Li₃CoNi₃Al₇ (R3m)
functional: GGA-PBEsol
atomic volume: 12.2 Å^3/atom

Li₂VO₂N (Cmc2₁)
functional: r2SCAN+rVV10
atomic volume: 10.6 Å^3/atom

CsLuZnSe3 (Cmcm)
functional: DD-r2SCANH with spin-orbit coupling
computed bandgap: 3.74 eV

InS (Pnnm)
functional: HSE
computed minimum vertical gap between the valence and conduction bands: 2.54 eV
measured: smallest direct gap 2.58 eV (orthorhombic, single crystal, 10 K, optical absorption)

Sr2ScPd7P3 (I-4m2)
functional: r²SCAN
D_calc: 7.56 g/cm3
E_compound − E_competing phases: 15 meV atom⁻¹
cohesive energy per atom: 4.53 eV/atom
density of states at the Fermi energy: 0.35 per eV per atom

CaLuPd2 (Fm-3m)
functional: r²SCAN
atomic volume: 20.5 Å^3/atom

CaZn₅ (P6/mmm)
functional: linear response in PBEsol
electron-phonon coupling constant: 0.42

YGaTe2 (R-3m)
functional: r²SCAN
formation energy: -1.07 eV/atom